Computed values

Crystal  Symmetry  System  Functional  Remark  Result  experiment
Ag5Al  Cmmm  -  r²SCAN  -  formation energy from the elements -0.02 eV atom⁻¹  -
SrCu2GeTe4  I-42m  -  SevenNet-l3i5 (machine-learned potential)  -  volume 29.7 Å^3/atom  -
C2N2S  Cmce  -  DSH  -  calculated lowest direct band-gap energy E_dir 7.585 eV  -
Ta2Pd3Au4  C2/m  -  r2SCAN+SOC  doubtful: it includes the strain energy of another functional's geometry  formation energy from the elements -0.27 eV atom⁻¹  -
Sr2BiI  R-3m  -  GGA-PBEsol  doubtful  low-frequency dielectric constant 13.9  -
LiNbO2  P63/mmc  +3% uniaxial strain along [1-100]  HSE  -  a 2.949 Å; c-axis lattice parameter 10.39 Å; mass density 5.706 g cm⁻³; ⟨dNN⟩ 2.103 Å; shortest Nb–neighbor distance in the first coordination shell 2.119 Å; longest Nb bond length in the first coordination shell 2.155 Å  unstrained LiNbO2 (hexagonal, P63/mmc): a = 2.906, c = 10.447 Å (X-ray powder diffraction)
Ca4SbBr5  C2/m  -1.5% uniaxial strain along [010]  HSE  -  longest Br bond length in the first coordination shell 3.155 Å; strain averaged over the two transverse directions 0.400 %  -
Ba3In4O9  R32  -  EV93  -  electron band mass 0.28 mₑ  -
Bi2S2ICl  P3m1  -  r2SCAN-L  -  electron band mass 0.51 mₑ  -
LaFeO3  R-3c  spins up-down-up-down  HSE  -  maximum local spin moment 3.877 μB  LaFeO3 (orthorhombic perovskite, Pnma): ordered moment 4.6 μB (for Fe)
MnCoB2  Pmc21  at 2 GPa  GGA-PBEsol  -  longest Co bond length in the first coordination shell 2.133 Å; change in cell volume -0.648 %  -
Ca2BiNbO6  C2/m  -3% uniaxial strain along [010]  mBEEF  -  hole effective mass (harmonic mean over directions) 0.517 mₑ  -
Fe3Pt2Ni  C2/m  at 6 GPa  HSE  -  net magnetization 1.86 μB per atom  -
SiCl4  I-43m  at 0.5 GPa  DD-r2SCANH  doubtful: the result may owe much to the strain of another method's geometry  reflectance at 589 nm 4.240 %; RI at 589 nm 1.519; RI at 193 nm 1.610  -
ZnGaAlS4  I-4  +1.2% biaxial strain in the (001) plane  MACE-MPA-0 (machine-learned potential)  -  strain energy 1.046 meV/atom; mean in-plane stress (negative in compression) 0.645 GPa  -
Co2Pd8Ga  C2/m  -  BEEF-vdW  -  electronic density of states near the Fermi level (within about 0.4 eV) 1.000 states/eV per atom; DOS spin polarization near EF -52.13 %; maximum local spin moment 2.034 μB  -
NbWS4  P2/m  -  GFN1-xTB (tight binding)  -  volume 16.3 Å^3/atom  -
SrCaBi4O8  Cm  -  rev-vdW-DF2  -  volume 17.7 Å^3/atom  -
SrBi2O4  C2/m  -2% biaxial strain in the (100) plane  BLYP+D3  doubtful  electron band mass 1.49 mₑ  -
KAg3F6  Cmmm  -  LDA  -  formation energy from the elements -1.61 eV atom⁻¹  -
CsFe2P2  I4/mmm  on the lattice of CsFe2As2  optB88-vdW  -  electronic density of states near the Fermi level (within about 0.2 eV) 1.024 states/eV per atom  -
ScZnGa  P-62m  -  BEEF-vdW  -  volume 17.9 Å^3/atom  -
ordered Ga0.5Al0.5Se  P-6m2  -3% biaxial strain in the (0001) plane  r2SCAN+rVV10  -  strong optical absorption onset E_onset at 10 μm⁻¹ 3.087 eV; reflectance at 589 nm 24.03 %; RI at 589 nm 2.923; k (589 nm) 0.000; RI at 193 nm 2.051; k (193 nm) 2.209  -
Pb2ZnS2Se  Cmc21  -  r²SCAN  -  formation energy from the elements -0.63 eV atom⁻¹  -